Calculated properties

* monoclinic InSe (C2/m): PET-OMAD-S+D3(BJ) (machine-learned potential) (remark: without LO-TO splitting) highest-frequency Γ mode without LO–TO splitting 221 cm^-1 [measured: InSe (γ (3R), R3m): highest zone-centre phonon 225 cm⁻¹ (single crystal, A1 nonpolar mode, Raman scattering)]
* MgMnO2 (R-3m): rigid-ion Morse (force field) (remark: not the ground state; without LO-TO splitting) highest-frequency Γ mode without LO–TO splitting 649 cm^-1
* marcasite FeTe2, uniaxial strain ε = +1% along [010]: PET-OMat-S (machine-learned potential) (remark: without LO-TO splitting) highest-frequency Γ mode without LO–TO splitting 256 cm^-1
* Ru-Al compound RuAl2 (Fddd), uniaxial strain ε = +1% along [100]: r2SCAN (remark: without LO-TO splitting) highest-frequency Γ mode without LO–TO splitting 473 cm^-1
* lithium tantalum niobium selenide (Li2TaNbSe6) (R3): SevenNet-0 (machine-learned potential) (remark: without LO-TO splitting) highest-frequency Γ mode without LO–TO splitting 220 cm^-1
* Ca4PBiO (I4mm), +1% biaxial strain in the (100) plane: PET-MAD-S 1.6 (machine-learned potential) (remark: without LO-TO splitting) highest-frequency Γ mode without LO–TO splitting 391 cm^-1
* MoNbVSi6 (P2): SevenNet-l3i5 (machine-learned potential) (remark: without LO-TO splitting) highest-frequency Γ mode without LO–TO splitting 390 cm^-1
* ordered Ge0.625Si0.375 (P3m1): r2SCAN (remark: without LO-TO splitting) highest-frequency Γ mode without LO–TO splitting 410 cm^-1
* Li2Ca4ZnCd (R-3m): PBE (remark: without LO-TO splitting) highest-frequency Γ mode without LO–TO splitting 267 cm^-1
* ordered Ge0.25Si0.75O2 (Cmmm): PBE (remark: without LO-TO splitting) highest-frequency Γ mode without LO–TO splitting 877 cm^-1
* Cl6CsRbTlY (F-43m): rev-vdW-DF2 (remark: without LO-TO splitting) highest-frequency Γ mode without LO–TO splitting 289 cm^-1
* Fe-Co-Pt compound Fe6CoPt5 (P4/mmm): MACE-MPA-0 (machine-learned potential) (remark: without LO-TO splitting) highest-frequency Γ mode without LO–TO splitting 241 cm^-1
* lanthanum yttrium scandium oxide (LaYSc2O6) (P4/mmm): MACE-MPA-0 (machine-learned potential) (remark: without LO-TO splitting) highest-frequency Γ mode without LO–TO splitting 796 cm^-1
* HLi4N (I41/a), (100) plane strained biaxially by +2%, remaining dimensions unchanged: PBEsol (remark: without LO-TO splitting) highest-frequency Γ mode without LO–TO splitting 869 cm^-1 [measured: unstrained HLi4N (I41/a): highest zone-centre phonon 775 cm⁻¹ (powder, Raman spectroscopy)]
* vanadium fluoride (V2F) (Fmmm): PET-MAD-S 1.6 (machine-learned potential) (remark: without LO-TO splitting) highest-frequency Γ mode without LO–TO splitting 545 cm^-1
* ordered AlAs0.5Sb0.5 (P3m1): LDA (remark: without LO-TO splitting) highest-frequency Γ mode without LO–TO splitting 366 cm^-1
* silver copper palladium antimonide (AgCuPdSb) (F-43m): WC (remark: without LO-TO splitting) highest-frequency Γ mode without LO–TO splitting 154 cm^-1
* Cs2HgS2O6 (R-3m): MACE-MPA-0+D3(BJ) (machine-learned potential) (remark: without LO-TO splitting) highest-frequency Γ mode without LO–TO splitting 825 cm^-1
* barium rhenium hydride (Ba3ReH7) (P63/mmc): PET-OMat-S (machine-learned potential) (remark: without LO-TO splitting) highest-frequency Γ mode without LO–TO splitting 1673 cm^-1
* hafnium nickel silicide (HfNiSi) (F-43m), biaxially strained by +3% in the (001) plane: PBEsol (remark: without LO-TO splitting) highest-frequency Γ mode without LO–TO splitting 325 cm^-1
* As3B4Bi5In4 (Pmm2): PET-MAD-S 1.6 (machine-learned potential) (remark: doubtful: it relaxed to a cell whose proportions differ from the given one's by over 8%; without LO-TO splitting) highest-frequency Γ mode without LO–TO splitting 545 cm^-1
* CsCl-type BrCs (Pm-3m), at 1.5 gigapascals: LDA (remark: without LO-TO splitting) highest-frequency Γ mode without LO–TO splitting 96 cm^-1 [measured: BrCs (Pm-3m) at ambient pressure: highest zone-centre phonon 76.39 cm⁻¹ (measured phonon dispersion)]
* YHF (F-43m): PBE (remark: without LO-TO splitting) highest-frequency Γ mode without LO–TO splitting 929 cm^-1
* cobalt platinum nickel silicide (CoPt2NiSi4) (Pm): SevenNet-0 (machine-learned potential) (remark: without LO-TO splitting) highest-frequency Γ mode without LO–TO splitting 341 cm^-1